Computed values

compound	symmetry	system	method	remark	result	lab value
Cr5CuSe8	F-43m	-	DFT-r2SCAN	-	lattice constant a 10.49 Å; density 5.503 g/cm³; mean distance to the nearest neighbour 2.449 Å; shortest distance from Cr to its first shell of neighbours 2.436 Å; longest distance from Cr to its first shell of neighbours 2.557 Å	-
PtCoMnNb	Pmmm	-	DFT (LDA)	-	density of states within about 0.2 eV of the Fermi level 0.740 states/eV per atom; mean Fermi velocity 3.864 10⁵ m/s; spin polarisation near the Fermi level -0.43 %; shear modulus (Hill average) 149.2 GPa; Young's modulus (Hill average) 377.0 GPa; largest spin moment on one atom 1.498 μB	-
AlFe	Pm-3m	ε_[110] = +2%, uniaxial	DFT-HSE06	doubtful: the cells may be in different spin or electronic states, so their differences needn't come from the stated change	density of states within about 0.2 eV of the Fermi level 0.316 states/eV per atom; spin polarisation near the Fermi level -42.75 %; largest spin moment on one atom 2.564 μB	unstrained AlFe (Pm-3m): ordered moment 0 μB (for Fe)
Al2Ga2N3P	R3m	+0.5% (0001) biaxial strain	DFT-r2SCAN	-	density of states within about 0.2 eV of the Fermi level 0.069 states/eV per atom; energy relative to the unstrained cell 0.584 meV/atom; mean in-plane stress, positive in tension 1.494 GPa	-
In4LiY5	P4/mmm	-	DFT-PBEsol	-	volume 25.2 Å³/atom	-
CuFe2Zr3	Cmmm	+2% (001) biaxial strain	DFT-r2SCAN	-	lattice constant a 4.633 Å; lattice constant b 13.85 Å; lattice constant c 3.111 Å; density 7.466 g/cm³; mean distance to the nearest neighbour 2.745 Å; shortest distance from Cu to its first shell of neighbours 2.791 Å	-
Li2CdGeSe2Te2	C2	-	DFT-HSE06	-	calculated band gap 2.03 eV	-
rock-salt ScN	Fm-3m	-	OFR2	doubtful: the gap is so narrow that the bands may be crossed or inverted	calculated smallest direct gap 1.022 eV	smallest direct gap 2.1 eV (rock-salt)